DFT results

| Compound | Space group | Case | measured | Method | Remark | Result |
|---|---|---|---|---|---|---|
| Al₂Co₄NbTi | P4/mmm | - | - | PET-OMat-S (machine-learned potential) | - | shear modulus (Hill average) 108.3 GPa; Young's modulus (Hill average) 270.5 GPa; elastic constant C11 325.1 GPa; elastic constant C12 103.7 GPa; elastic constant C13 108.7 GPa; elastic constant C33 319.6 GPa |
| Li3VO4 | Pnma | +1.5% uniaxial strain along [001] | - | DFT-PBEsol | - | energy relative to the unstrained cell 0.322 meV/atom; uniaxial stress, positive in tension 0.909 GPa |
| HfSeTe | - | atomically thin sheet, biaxial strain ε_∥ = +1.2% | - | DFT-PBE | doubtful: the gap is so narrow that the bands may be crossed or inverted | calculated smallest direct gap 0.767 eV |
| AlF₃ | Pm3̄m | +2% (001) biaxial strain | - | DFT (LDA) | doubtful | hole mass (harmonic mean over directions) 2.253 m_e |
| AuGa2 | Fm-3m | - | Debye temperature 140 K (from 197Au recoil-free fraction, Mössbauer recoil-free fraction) | optB86b-vdW | - | elastic constant C44 21.14 GPa; Poisson's ratio (Hill average) 0.403; longitudinal speed of sound in a polycrystal 3.180 km/s; transverse speed of sound in a polycrystal 1.280 km/s; elastic Debye temperature 160.8 K |
| ordered CdS₀.₂₅Se₀.₂₅Te₀.₅ | Pm | - | - | DFT-r2SCAN | - | energy of formation -0.65 eV/atom |
| PdCo2Ni | P21/m | +1% biaxial strain in the (100) plane | - | PET-OMat-S (machine-learned potential) | - | energy relative to the unstrained cell 2.495 meV/atom; mean in-plane stress, positive in tension 3.283 GPa |
| Al₇As₆Sb | I4̄m2 | - | - | DFT (LDA) | - | volume 23.1 Å³/atom |
| AlSbV₆ | Pm3̄ | -3% (111) biaxial strain | - | DFT-PBE | - | density of states within about 0.2 eV of the Fermi level 1.274 states/eV per atom; mean in-plane stress, positive in tension -6.037 GPa |
| ordered In₀.₇₅Al₀.₂₅P₀.₈₇₅As₀.₁₂₅ | P3m1 | - | - | PET-OMAD-S (machine-learned potential) | without LO-TO splitting | top optical phonon 423 cm-1 |
| CoFe | Cm | +0.8% axial strain in the [100] direction | unstrained CoFe (Pm-3m): volume 11.66 Å³/atom (diffraction) | MACE-MPA-0 (machine-learned potential) | - | volume 11.7 Å³/atom |
| ordered FeSe₀.₅Te₀.₅ | P4/nmm | +2% axial strain in the [110] direction | - | PBE+D3(BJ) | - | net moment 0.93 μB/atom |
| Pt₃SSe₅ | P3m1 | -1.5% (0001) biaxial strain | - | PBE+D3(BJ) | - | strain normal to the (0001) plane 2.344 % |
| Cu₄S₄Ti | I4̄2m | -4.5% (001) biaxial strain | - | DFT-HSE06 | - | calculated band gap 2.33 eV |
| Cu₂S | R3̄m | - | Cu2S (P43212): volume 15.02 Å³/atom (diffraction) | PBE+D3 | - | volume 19.1 Å³/atom |
| ordered Cd₀.₅Zn₀.₅SnO₃ | R3 | +3% (101̄0) biaxial strain | - | DFT (LDA) | - | calculated smallest direct gap 1.006 eV |
| CuGaO₈W₂ | P2 | +1.5% (010) biaxial strain | - | PET-OMat-S+D3(BJ) (machine-learned potential) | - | energy relative to the unstrained cell 3.985 meV/atom; mean in-plane stress, positive in tension 3.811 GPa |
| α-Sn | - | - | Debye temperature 210 K (gray, calorimetric, low-temperature limit); Sn (I41/amd): Knoop hardness 7.1 kgf/mm² (100 g load, mechanically polished), longitudinal speed of sound 3380 m/s (293 K), transverse speed of sound 1.67 km/s (polycrystal, 295 K); Sn (tetragonal, I41/amd): Poisson's ratio 0.33 (298 K) | DFT-r2SCAN | - | Poisson's ratio (Hill average) 0.256; Vickers hardness (empirical estimate) 3.792 GPa; longitudinal speed of sound in a polycrystal 3.705 km/s; transverse speed of sound in a polycrystal 2.122 km/s; elastic Debye temperature 213.9 K |
| ordered AlP₀.₅As₀.₅ | Cm | - | - | DFT-PBEsol | doubtful | mean electron mass 0.31 m_e |
| rutile O₂Ru | - | - | volume 10.46 Å³/atom (diffraction) | optB88-vdW | - | volume 10.7 Å³/atom |
| NaCuH2Se2 | C2 | - | - | DFT-r2SCAN | doubtful: it relaxed to a cell whose proportions differ from the given one's by over 8% | lowest optical phonon at the zone centre (negative if imaginary) 58.42 cm⁻¹ |
| trigonal Se | - | +2% (0001) biaxial strain | unstrained Se (P3121): volume 26.10 Å³/atom (diffraction) | DFT (LDA) | - | volume 23.5 Å³/atom |
| PtTl₂ | I4/mcm | - | - | DFT (LDA) | doubtful | density of states within about 0.2 eV of the Fermi level 0.342 states/eV per atom |
| B₄Fe₂PtRh | Pm | - | - | MACE-MPA-0 (machine-learned potential) | - | bulk modulus 227 GPa |